Simulation summary

TASK gives In2Zn2O5 (P-3m1) a directionally averaged hole effective mass (harmonic mean) of 1.783 m_e.

PBEsol gives Co3 Cr1 La2 P4 (P4̄m2) a DOS spin polarization near E_F of 14.90 % and a largest on-site spin moment of 2.002 Bohr magnetons.

rVV10 predicts that Mo4ReS9Te (Cm) (-2.4% biaxial strain in the (001) plane, other dimensions held) has a net magnetization of 0.0 μ_B/atom.

PBEsol predicts that In2S3 (P21/m) has a bulk modulus of 38 GPa. In experiments on In2S3 (I41/amd), the bulk modulus is 57 GPa (powder, 300 K, synchrotron X-ray diffraction in a diamond anvil cell).